Cu2NBr [No. 115] / SevenNet-l3i5 (machine-learned potential) / G_VRH 7.75 GPa / Young's modulus E in the Hill approximation 22.59 GPa / C11 102.6 GPa / C12 70.52 GPa / C13 76.00 GPa / C33 144.7 GPa
cubic PbTiO3 [No. 221] / MACE-MPA-0 (machine-learned potential) / G_VRH 89.14 GPa / Young's modulus E in the Hill approximation 228.8 GPa / C11 285.6 GPa / C12 121.3 GPa / C44 94.11 GPa; vs expt.: C11 234 GPa (cubic paraelectric, 783 K), C44 62 GPa (cubic paraelectric, 783 K); PbTiO3 (P4mm): Young's modulus 81 GPa (298 K)
Ga6P5As [Cm] / MACE-MPA-0 (machine-learned potential) / G_VRH 35.04 GPa / Young's modulus E in the Hill approximation 90.89 GPa
InAl3O6 [No. 148], R-3 order with 50% unlike pairs / MACE-MPA-0 (machine-learned potential) / G_VRH 101.8 GPa / Young's modulus E in the Hill approximation 262.2 GPa / maximum zone-centre phonon frequency ω_max of the modelled cell 735.2 cm⁻¹ / E − E(R3 order, 50% unlike pairs) 24.43 meV atom⁻¹ / Poisson's ratio (Voigt–Reuss–Hill average) 0.288 / polycrystalline longitudinal elastic wave velocity v_l 8.311 km/s
Si3C2Ge [P3m1] / PET-OMat-S (machine-learned potential) / G_VRH 53.15 GPa / Young's modulus E in the Hill approximation 140.8 GPa / C11 210.2 GPa / C12 75.86 GPa / C13 101.1 GPa / C33 231.6 GPa
Mg4TiSiO8 [No. 216] / MACE-MPA-0 (machine-learned potential) / G_VRH 90.31 GPa / Young's modulus E in the Hill approximation 228.2 GPa / C11 265.8 GPa / C12 108.2 GPa / C44 98.92 GPa / Poisson's ratio (Voigt–Reuss–Hill average) 0.263
SnCSi6 [No. 160] / PET-OMAD-S (machine-learned potential) / G_VRH 50.62 GPa / Young's modulus E in the Hill approximation 128.9 GPa / C11 177.4 GPa / C12 66.20 GPa / C13 51.50 GPa / C33 164.2 GPa
InScAlN3 [P3m1] / PET-OMat-S (machine-learned potential) / G_VRH 60.27 GPa / Young's modulus E in the Hill approximation 158.4 GPa / C11 229.6 GPa / C12 105.1 GPa / C13 100.7 GPa / C33 210.6 GPa
Cd3MgSe3Te [No. 156] / PET-OMAD-S (machine-learned potential) / G_VRH 13.70 GPa / Young's modulus E in the Hill approximation 37.41 GPa / C11 65.53 GPa / C12 39.64 GPa / C13 32.70 GPa / C33 76.37 GPa
In2Ga2P3Sb [No. 38] / PET-OMat-S (machine-learned potential) / G_VRH 30.04 GPa / Young's modulus E in the Hill approximation 76.39 GPa / Poisson's ratio (Voigt–Reuss–Hill average) 0.271 / empirically estimated Vickers hardness 4.536 GPa / polycrystalline longitudinal elastic wave velocity v_l 4.517 km/s / transverse sound velocity v_t of the polycrystalline aggregate 2.530 km/s
Lu3InS4 [No. 221] / SevenNet-0 (machine-learned potential) / G_VRH 18.70 GPa / Young's modulus E in the Hill approximation 52.01 GPa / C11 166.3 GPa / C12 35.51 GPa / C44 5.14 GPa / Poisson's ratio (Voigt–Reuss–Hill average) 0.391
Sr2TiFeO6 [No. 225] / MACE-MPA-0 (machine-learned potential) / G_VRH 66.29 GPa / Young's modulus E in the Hill approximation 169.8 GPa / C11 197.9 GPa / C12 94.52 GPa / C44 78.28 GPa / Poisson's ratio (Voigt–Reuss–Hill average) 0.281
NbSi5C6 [No. 156] / PET-OMat-S (machine-learned potential) / G_VRH 113.2 GPa / Young's modulus E in the Hill approximation 285.4 GPa / C11 408.6 GPa / C12 97.12 GPa / C13 82.13 GPa / C33 452.7 GPa
Ca2AsBr [No. 187] / PET-OMat-S (machine-learned potential) / G_VRH 8.20 GPa / Young's modulus E in the Hill approximation 22.61 GPa / Poisson's ratio (Voigt–Reuss–Hill average) 0.378
B2 AlRu [Pm-3m] / PET-MAD-S 1.6 (machine-learned potential) / G_VRH 107.9 GPa / Young's modulus E in the Hill approximation 274.4 GPa / C11 316.9 GPa / C12 141.8 GPa / C44 124.1 GPa / Poisson's ratio (Voigt–Reuss–Hill average) 0.272; vs expt.: shear modulus 106 GPa (polycrystal, experimental column of Table 8), Young's modulus 267 GPa, Poisson's ratio 0.28 (polycrystal, experimental column of Table 8)
WMoAl10 [No. 149] / EAM (force field) / G_VRH 20.85 GPa / Young's modulus E in the Hill approximation 56.84 GPa / C11 107.4 GPa / C12 60.88 GPa / C13 45.22 GPa / C33 106.9 GPa